Simulation summary

With GGA-PBEsol, we obtain for monoclinic ordered Ge0.125Si0.875 [Cm, No. 8] an average volume per atom of 20.3 Å³ per atom. Calculations on Y4Bi2NbSbSe14 [C2/m] with GGA-PBE yield an average volume per atom of 28.6 Å³ per atom. Calculations on orthorhombic GaBN2 [Pmm2, No. 25] with rev-vdW-DF2 yield an average volume per atom of 11.4 Å³ per atom. Calculations on trigonal In2Ga3AlSb6 [P3m1, No. 156] with DFT-LDA yield an average volume per atom of 29.9 Å³ per atom. With DFT-LDA, we obtain for tetragonal iron(II) oxide [I-4m2, No. 119] (external pressure of 1.5 GPa) an average volume per atom of 10.1 Å³ per atom. In the lab, FeO (R-3m) at ambient pressure shows a volume of 10.05 Å³/atom (10 K, diffraction). With GGA-PBE, we obtain for rhombohedral lithium scandium tetrafluoride [R-3m, No. 166] (external pressure of 6 GPa) an average volume per atom of 10.6 Å³ per atom. With GGA-PBEsol, we obtain for tetragonal AgCrF3 [I4/mcm, No. 140] (magnetic ordering: ferromagnetic) an average volume per atom of 12.7 Å³ per atom. Calculations on double perovskite La2NiRuO6 with PBE+U yield an average volume per atom of 12.6 Å³ per atom. In the lab, it shows a volume of 12.28 Å³/atom (diffraction). Calculations on cubic thallium tantalum selenide [I-43m, No. 217] with r2SCAN+rVV10 yield an average volume per atom of 30.6 Å³ per atom. With PET-OMAD-S+D3(BJ) (machine-learned potential), we obtain for orthorhombic tin monoxide [Pmn2_1, No. 31] (uniaxially strained by +2% along [001]) (remark: doubtful: it relaxed to a cell whose proportions differ from the given one's by over 8%) an average volume per atom of 16.7 Å³ per atom. Measurements on unstrained SnO (P4/nmm) find a volume of 17.48 Å³/atom (diffraction). With GGA-PBEsol, we obtain for rhombohedral TiNbCAs [R3m, No. 160] an average volume per atom of 13.6 Å³ per atom. Calculations on Ti3Co3GeSi2 [P-62m] (+1% uniaxial strain along [1-100]) with GGA-PBE yield an average volume per atom of 13.3 Å³ per atom. With r²SCAN, we obtain for rhombohedral Al4HfZrC5 [R3m, No. 160] (+1% (0001) biaxial strain) an average volume per atom of 12.1 Å³ per atom. With GGA-PBE, we obtain for rhombohedral ZnSiAsSb [R3m, No. 160] (-0.5% (0001) biaxial strain) an average volume per atom of 25.5 Å³ per atom. Calculations on tetragonal ZrNbO4 [P-4m2, No. 115] with SevenNet-0 (machine-learned potential) yield an average volume per atom of 11.4 Å³ per atom. Calculations on tetragonal aluminum tantalate [I4_1md, No. 109] with PET-OMat-S (machine-learned potential) yield an average volume per atom of 10.6 Å³ per atom. Measurements on AlTaO4 (C2/m) find a volume of 11.73 Å³/atom (diffraction). Calculations on hexagonal WZrS4 [P-6m2, No. 187] with PBE+D3(BJ) yield an average volume per atom of 19.3 Å³ per atom. Calculations on monoclinic ruthenium tetroxide [C2/c, No. 15] (external pressure of 4 GPa) with r2SCAN+D3(BJ) yield an average volume per atom of 12.6 Å³ per atom. Calculations on orthorhombic Ni3Ag3GaBi [Pmm2, No. 25] (external pressure of 5 GPa) with GGA-PBE yield an average volume per atom of 16.1 Å³ per atom. With GGA-PBEsol, we obtain for tetragonal ScVNi2 [P4/mmm, No. 123] an average volume per atom of 13.6 Å³ per atom. With r2SCAN+rVV10, we obtain for ThAl2 [P6/mmm] (+1.2% uniaxial strain along [0001]) an average volume per atom of 23.4 Å³ per atom. Measurements on unstrained ThAl2 (P6/mmm) find a volume of 23.13 Å³/atom (diffraction). With GGA-PBEsol, we obtain for antifluorite Mg2Ge [Fm-3m] an average volume per atom of 21.5 Å³ per atom. Calculations on thenardite (sodium sulphate) [Fddd, No. 70] with GGA-PBE yield an average volume per atom of 13.1 Å³ per atom. Measurements on it find a volume of 12.67 Å³/atom (diffraction). Calculations on titanium aluminum carbide 312 MAX phase with r²SCAN yield an average volume per atom of 12.7 Å³ per atom. With GGA-PBEsol, we obtain for Sc2GaN3 [P-3m1] an average volume per atom of 10.6 Å³ per atom. With SevenNet-0 (machine-learned potential), we obtain for tetragonal LuYAl2O6 [P4/mmm, No. 123] (external pressure of 6 GPa) an average volume per atom of 9.8 Å³ per atom. Calculations on monoclinic titanium(IV) chloride [P2/c, No. 13] with rev-vdW-DF2 yield an average volume per atom of 24.7 Å³ per atom. In experiments on TiCl4 (P21/c), the volume is 29.62 Å³/atom (150 K, diffraction). With GGA-PBE, we obtain for orthorhombic cobalt monoboride [Cmcm, No. 63] an average volume per atom of 7.8 Å³ per atom. In the lab, CoB (Pnma) shows a volume of 7.86 Å³/atom (diffraction). Calculations on NiAgCu2 [P2] (+1.5% biaxial strain in the (001) plane) with EAM (force field) yield an average volume per atom of 13.6 Å³ per atom. With PET-MAD-S 1.6 (machine-learned potential), we obtain for monoclinic ordered Ta0.5Nb0.5As0.25P0.75 [C2, No. 5] an average volume per atom of 16.3 Å³ per atom. With r²SCAN, we obtain for alpha-gallium nitride an average volume per atom of 11.4 Å³ per atom. As measured, it has a volume of 11.52 Å³/atom (diffraction). Calculations on trigonal SnPb9Si6 [P3m1, No. 156] with GGA-PBE yield an average volume per atom of 33.0 Å³ per atom.